{"formula": "cubic CsVCl6", "sg": "F-43m", "case": "(110) slab, 14.2 Å thick film", "xc": "GGA-PBEsol", "electron affinity [eV]": 6.20}
{"formula": "Nb2WMo2S10", "case": "Re at the Mo position (site 2 of 2) in a sheet, 1 out of 4", "xc": "r²SCAN", "work function [eV]": 5.98}
{"formula": "trigonal Hf6CO2", "sg": "P-31m", "xc": "r²SCAN", "density [g/cm³]": 13.22, "mean distance to the nearest neighbour [Å]": 2.250, "lattice constant a [Å]": 5.607, "lattice constant c [Å]": 5.144, "mean distance from Hf to its 3 nearest neighbours [Å]": 2.271}
{"formula": "Zr3NbBi", "case": "(001) surface slab, thickness: approx. 11 Å, indexing: ordered cell", "xc": "GGA-PBEsol", "lattice constant a [Å]": 3.640, "lattice constant b [Å]": 10.98, "mean distance to the nearest neighbour [Å]": 2.952, "height between the outermost atoms [Å]": 9.223}
{"formula": "orthorhombic W2Pd3Pt3", "sg": "C222", "xc": "MACE-MPA-0 (machine-learned potential)", "shear modulus (Hill average) [GPa]": 106.8, "Young's modulus (Hill average) [GPa]": 282.2, "highest zone-centre vibration of the computed cell [cm⁻¹]": 208.9, "energy of mixing from WPd3 and WPt3 in the I4/mmm structure [meV/atom]": -18.61, "Poisson's ratio (Hill average)": 0.321, "longitudinal speed of sound in a polycrystal [km/s]": 4.849}
{"formula": "monoclinic AgAuTe", "sg": "C2/m", "case": "(001) slab, 22.2 Å thick film", "xc": "PET-OMat-S (machine-learned potential)", "surface energy [J/m2]": 0.20}
{"formula": "PbSn2SSe2", "sg": "I4/mmm", "xc": "PET-OMat-S (machine-learned potential)", "formation energy [eV/atom]": -0.47}
{"formula": "monoclinic As2O3", "sg": "C2", "xc": "HSE06+D3", "theoretical band gap [eV]": 4.69, "expt.": "As2O3 (monoclinic, P21/c): band gap 4.0 eV"}
{"formula": "cubic AgBC4N4", "sg": "P-43m", "case": "As at the N position, 1 out of 16", "xc": "vdW-DF-cx", "theoretical widest gap near the Fermi level [eV]": 3.678, "theoretical gap between filled and empty levels [eV]": 3.678}
{"formula": "SrCuSn2", "case": "(001) surface slab, roughly 9 Å in thickness, outermost Sn sites occupied by Ge", "xc": "GGA-PBEsol", "density of states within about 0.2 eV of the Fermi level [states/eV per atom]": 0.505}
{"formula": "monoclinic WCl3Br", "sg": "C2/m", "case": "I at the Cl position (2-fold site), 16.7% I-doped", "xc": "rVV10", "theoretical widest gap near the Fermi level [eV]": 0.932, "theoretical gap between filled and empty levels [eV]": 0.000}
{"formula": "triclinic AgNiSO4F", "sg": "P-1", "case": "neutral antisite Ni on the S sublattice, 32-atom simulation cell, with respect to the elemental phases", "xc": "GGA-PBEsol", "formation energy [eV]": 4.26}
{"formula": "Heusler NbCo2Al", "sg": "Fm-3m", "xc": "HSE", "density of states within about 0.4 eV of the Fermi level [states/eV per atom]": 0.214, "largest spin moment on one atom [μB]": 1.383, "expt.": "ordered moment 0.67 μB (for Co)"}
{"formula": "rhombohedral MgLa2HfO6", "sg": "R-3", "case": "(11-20) slab, 11.4 Å thick film", "xc": "HISS", "remark": "doubtful: it includes the strain energy of another functional's geometry", "surface energy [J/m2]": 1.20}
{"formula": "orthorhombic In2GaP2Sb", "sg": "Imm2", "case": "Si at the Ga position, 1 out of 5", "xc": "r²SCAN", "remark": "doubtful", "substitution energy [eV]": 1.55}
{"formula": "monoclinic Ba3Sc2Bi4", "sg": "C2/m", "case": "(010) slab, 9.9 Å thick film", "xc": "HSE", "electron affinity [eV]": 3.01}